Calculated properties

Crystal	Space group	System	experiment	Functional	E$_{f}$ [eV/atom]
WSeS	P$\bar{3}$m1	-	-	r2SCAN+rVV10	-0.75
Cs$_{2}$Ti$_{5}$O$_{11}$	C2/m	-	-	r2SCANh	-3.17
InOBr	Pmmn	-	-	r2SCAN+rVV10	-1.51
Sr$_{3}$VO$_{5}$F	Cm	non-spin-polarized	-	r2SCAN meta-GGA	-3.24
Mg$_{2}$GeSiN$_{4}$	Pmn2$_{1}$	-	-	r2SCAN+rVV10	-1.05
BaZnSi	P6$_{3}$/mmc	-	-	optB86b-vdW	-0.44
Sr$_{4}$GaSi$_{3}$	Pmm2	-	-	r2SCAN+rVV10	-0.56
L12 ScPt$_{3}$	Pm$\bar{3}$m	-	formation enthalpy = -380 kJ/mol	revTPSS	-1.04
AgInSiS$_{4}$	I$\bar{4}$	-	-	r2SCAN+rVV10	-0.65
CaMn3Al9	C2/m	-	-	r2SCAN meta-GGA	-0.27
LaZnAl$_{3}$	I4mm	-	-	r2SCAN meta-GGA	-0.47
HfPdCu	I4mm	-	-	r2SCAN meta-GGA	-0.54
ScPt$_{2}$In$_{2}$	Pmmn	-	-	r2SCAN meta-GGA	-0.89
La2CoAg	P21/m	-	-	r2SCAN+rVV10	-0.08
LaCo$_{2}$Ga$_{9}$	P6/mmm	-	-	r2SCAN meta-GGA	-0.31
TaIBr$_{4}$	Pmmn	-	-	r2SCAN meta-GGA	-0.94